DFT results

Ag3NO3Se (R3c), I_{Se}, 1 in 4 by DFT-LDA => theoretical largest E_g near the Fermi energy 0.752 eV, theoretical HOMO-LUMO gap 0.000 eV
rutile germanium dioxide (P42/mnm), Se_{O}, 1 in 32 by HSE => theoretical largest E_g near the Fermi energy 2.283 eV, theoretical HOMO-LUMO gap 2.283 eV; vs observed: undoped GeO2 (rutile, P42/mnm): band gap 4.68 eV
monoclinic aluminum niobate, P_{O} (site 1 of 4), 1 in 32 by HSE => theoretical largest E_g near the Fermi energy 2.006 eV, theoretical HOMO-LUMO gap 2.006 eV, net magnetic moment of the simulation cell (spin only) 1 Bohr magnetons, largest atomic spin magnetic moment 0.424 Bohr magnetons
MgCdZn2O4 (Pm) by HSE06@PBE => theoretical largest E_g near the Fermi energy 2.423 eV, theoretical HOMO-LUMO gap 2.423 eV
silica (SiO2) (P6322), Cu_{Si}, 1 in 12 by HSE => theoretical largest E_g near the Fermi energy 5.060 eV, theoretical HOMO-LUMO gap 1.823 eV, net magnetic moment of the simulation cell (spin only) 3 Bohr magnetons, largest atomic spin magnetic moment 1.205 Bohr magnetons; vs observed: undoped SiO2 (quartz, P3121): band gap 9.0 eV (approximate)
CsCrSe2 (R-3m), Cl_{Se}, 1 in 14 by DSH => theoretical largest E_g near the Fermi energy 0.864 eV, theoretical HOMO-LUMO gap 0.422 eV, net magnetic moment of the simulation cell (spin only) 22 Bohr magnetons, largest atomic spin magnetic moment 3.545 Bohr magnetons
lutetium pyrosilicate (Lu2Si2O7) (P21/m), neutral v_{O} (site 5 of 5), 44-atom cell by r2SCAN+rVV10 => theoretical largest E_g near the Fermi energy 4.091 eV, theoretical HOMO-LUMO gap 4.091 eV; vs observed: undoped Lu2Si2O7 (C2/m): optical gap 7.15 eV (10 K, exciton peak in synchrotron VUV luminescence excitation)
YSc4In3N8 (Cm), C_{N} (site 7 of 8), 1 in 16 by r²SCAN => theoretical largest E_g near the Fermi energy 1.041 eV, theoretical HOMO-LUMO gap 0.035 eV
MnSb4Se7 (C2/m), neutral Sb vacancy (6-fold site), 36-atom cell by DFT-LDA (remark: not the ground state; doubtful: the moment doesn't fit the electron count, so bands are partly filled on this k-mesh) => theoretical largest E_g near the Fermi energy 0.332 eV, theoretical HOMO-LUMO gap 0.000 eV
strontium stannate (SrSnO3) (Imma) by B3LYP+SOC => theoretical largest E_g near the Fermi energy 3.498 eV, theoretical HOMO-LUMO gap 3.498 eV; vs observed: SrSnO3 (orthorhombic, Pnma): optical gap 3.88 eV (powder, UV-Vis reflectance)
Hf3ZrO8 (I-42m), neutral v_{Hf} (site 1 of 2), 24-atom cell by r²SCAN => theoretical largest E_g near the Fermi energy 3.278 eV, theoretical HOMO-LUMO gap 0.723 eV
LiCuIn2S4 (I-4), neutral In_{Cu}, 40-atom cell by HSE => theoretical largest E_g near the Fermi energy 1.160 eV, theoretical HOMO-LUMO gap 1.017 eV
Pb4SnS4Se (C2/m) by HSEsol => theoretical largest E_g near the Fermi energy 0.481 eV, theoretical HOMO-LUMO gap 0.481 eV
Ca2NbN3 (Cmc21), C substituting for N (5-fold site), 16.7% C by r2SCAN+D3(BJ)-ATM => theoretical largest E_g near the Fermi energy 1.559 eV, theoretical HOMO-LUMO gap 0.626 eV
SnGe7Se3Te5 (Pm) by HSE => theoretical largest E_g near the Fermi energy 0.404 eV, theoretical HOMO-LUMO gap 0.404 eV
MgCdO2 (I-42d), neutral v_{Mg}, 32-atom cell by HSE => theoretical largest E_g near the Fermi energy 1.107 eV, theoretical HOMO-LUMO gap 1.107 eV, net magnetic moment of the simulation cell (spin only) 2 Bohr magnetons, largest atomic spin magnetic moment 0.482 Bohr magnetons
InGaF6 (P-31c), neutral v_{F}, 48-atom cell by optB88-vdW => theoretical largest E_g near the Fermi energy 3.616 eV, theoretical HOMO-LUMO gap 0.000 eV
Cu2CdSnTe4 (I-42m), S substituting for Te, 25% S by PBEsol+D3(BJ) => theoretical largest E_g near the Fermi energy 0.344 eV, theoretical HOMO-LUMO gap 0.000 eV
AlHfNbO6 (P42nm), neutral v_{Nb}, 36-atom cell by GGA-PBEsol (remark: doubtful) => theoretical largest E_g near the Fermi energy 1.941 eV
In2GaP3 (Pmm2), Ge_{P} (site 4 of 4), 1 in 12 by HSE (remark: doubtful) => theoretical largest E_g near the Fermi energy 0.688 eV, net magnetic moment of the simulation cell (spin only) 0.000 Bohr magnetons, largest atomic spin magnetic moment 0.000 Bohr magnetons
Ga11GeSe6S6 (P3), middle pair by rVV10 => theoretical largest E_g near the Fermi energy 0.603 eV, theoretical HOMO-LUMO gap 0.603 eV
Cd3ZnO4 (Pmn21), P_{O} (site 2 of 3), 1 in 16 by HSE => theoretical largest E_g near the Fermi energy 0.770 eV, theoretical HOMO-LUMO gap 0.770 eV, net magnetic moment of the simulation cell (spin only) 1 Bohr magnetons, largest atomic spin magnetic moment 0.384 Bohr magnetons; vs observed: undoped Cd3ZnO4 (alloy, Fm-3m): optical gap 2.8 eV
calcium strontium orthosilicate (SrCaSiO4) (P21/m), Sb_{Si}, 1 in 4 by GW (G0W0 from r2SCAN) (remark: doubtful) => theoretical largest E_g near the Fermi energy 2.876 eV
zirconium titanate (ZrTiO4) (I41md) by MS2 => theoretical largest E_g near the Fermi energy 2.684 eV, theoretical HOMO-LUMO gap 2.684 eV; vs observed: ZrTiO4 (alloy, Pbcn): band gap 3.65 eV (diffuse reflectance at room temperature)